Calculated properties

r2SCAN+D3(BJ) predicts that VS2 (vanadium disulfide) (R3m) has a density of states within about 0.2 eV of the Fermi level of 0.239 states/eV per atom, a mean Fermi velocity of 1.441 10⁵ m/s, a spin polarisation near the Fermi level of -72.56 % and a largest spin moment on one atom of 0.956 μB.
PET-OMAD-S (machine-learned potential) gives Au4AgIn (C2/m) (-0.8% [001] uniaxial strain) (remark: without LO-TO splitting) a highest zone-center phonon of 159 cm⁻¹.
AM05+SOC gives RuAl2 (I4/mmm) a volume of 13.7 Å³ per atom.
SCAN+rVV10 predicts that SnSi6C (P-42m) has a theoretical band gap of 0.00 eV.
LAK predicts that TiAs (P63/mmc) (at 7.5 GPa) has a density of states within about 0.2 eV of the Fermi level of 0.411 states/eV per atom.
DFT-PBEsol predicts that ZrNi2In (P63/mmc) has a bulk modulus of 153 GPa.
DFT-HSE06 predicts that LaAlSeS (Pm) has a volume of 23.6 Å³ per atom.
r2SCAN+rVV10 gives beta-lead(II) oxide (Pbcm) (under biaxial strain of +1% in the (100) plane) a lowest optical phonon at the zone centre (negative if imaginary) of 42.28 cm⁻¹.
DFT-r2SCAN gives layered hexagonal MgMoN2 (pressure: 12 GPa) a change in volume of -4.044 %.
PBEsol+SOC predicts that Ta2CuAl5 (P4/mmm) has a density of states within about 0.2 eV of the Fermi level of 0.517 states/eV per atom.
rVV10 gives Sc3BiSeTe5 (Cm) (under biaxial strain of -1% in the (100) plane) a theoretical smallest direct gap of 0.710 eV.
DFT-r2SCAN predicts that Nb4B2SnSe (P-6m2) (remark: without LO-TO splitting) has a highest zone-center phonon of 638 cm⁻¹.
DFT-HSE06 gives Mn4Pd3Ni (P4/mmm) a formation energy of -0.60 eV per atom.
PBEsol+SOC predicts that BaAuZn2 (R3m) has a density of states within about 0.2 eV of the Fermi level of 0.541 states/eV per atom and a mean Fermi velocity of 5.467 10⁵ m/s.
MACE-MPA-0 (machine-learned potential) predicts that VRuGa (I4mm) has a formation energy of -0.35 eV per atom.
DFT-r2SCAN predicts that Y6BiO12 (R-3) (-2.4% uniaxial strain along [0001]) has a density of states within about 0.4 eV of the Fermi level of 0.571 states/eV per atom, an energy relative to the unstrained cell of 5.460 meV/atom and a uniaxial stress, positive in tension of -5.259 GPa.
DFT-HSE06 gives ordered AlP0.75As0.25 (R-3m) a theoretical band gap of 0.00 eV.
DFT (LDA) predicts that ZrCoZn (Cmcm) (-0.8% uniaxial strain along [001]) has a density of states within about 0.2 eV of the Fermi level of 0.588 states/eV per atom, an energy relative to the unstrained cell of 0.443 meV/atom and a uniaxial stress, positive in tension of -1.258 GPa.
DFT (LDA) predicts that Rb2MnCl4 (rubidium tetrachloromanganate(II)) (I4/mmm) has a volume of 26.5 Å³ per atom. Measurements on it find a volume of 29.40 Å³/atom (diffraction).
HSE12s+SOC gives BaPdZn2 (R-3m) an elastic Debye temperature of 173.1 K.
DFT-r2SCAN predicts that Sc2NiAs (Amm2) (-3% biaxial strain in (001), no Poisson relaxation) has a mean distance to the nearest neighbour of 2.551 Å, a shortest distance from Sc to its first shell of neighbours of 2.646 Å and a longest distance from Sc to its first shell of neighbours of 2.925 Å.
OFR2 predicts that Ga4BP4Sb (R3m) has a theoretical band gap of 0.00 eV.
SevenNet-0 (machine-learned potential) predicts that InTiPt6 (P4/mmm) has a formation energy of -0.65 eV per atom.
PET-OMAD-S (machine-learned potential) gives Pt2CuAl (P4/mmm) a bulk modulus of 199 GPa.
DFT-HSE06 gives BaCa4Cd (P4/mmm) (under biaxial strain of +3% in the (001) plane) a volume of 42.8 Å³ per atom.
PBEsol+D3 gives CdHg2ZnTe4 (P-4m2) (-2% biaxial strain in the (110) plane) an energy relative to the unstrained cell of 3.763 meV/atom and a mean in-plane stress, positive in tension of -0.943 GPa.
HSEsol predicts that ω-zirconium (P6/mmm) has a theoretical band gap of 0.00 eV. Experimentally, it has a band gap of 0 eV (ω, a metal, no gap).
r2SCAN+SOC gives Ag2CuSnS4 (I-4) a volume of 22.2 Å³ per atom.
DFT-PBEsol gives Mg2Zn2SO3 (Cm) a theoretical band gap of 0.87 eV.
DFT-HSE06 gives Mg6HgS6Se (R3m) a density of 3.098 g/cm³, a mean distance to the nearest neighbour of 2.462 Å, a lattice constant a of 4.063 Å, a lattice constant c of 69.48 Å and a mean distance from the Mg site to its 4 nearest neighbours of 2.474 Å.
DFT-r2SCAN predicts that CsSnTeS2 (P1) has a shear modulus (Hill average) of 5.64 GPa, a Young's modulus (Hill average) of 15.01 GPa, a highest zone-centre vibration of the computed cell of 448.9 cm⁻¹, an energy of mixing from CsSnS3 and CsSnTe3 in the P-1 structure of 44.70 meV/atom, a Poisson's ratio (Hill average) of 0.329 and a longitudinal speed of sound in a polycrystal of 2.369 km/s.
rev-vdW-DF2 gives Ir6Cd3AlGa2 (Cmmm) a density of states within about 0.4 eV of the Fermi level of 0.449 states/eV per atom.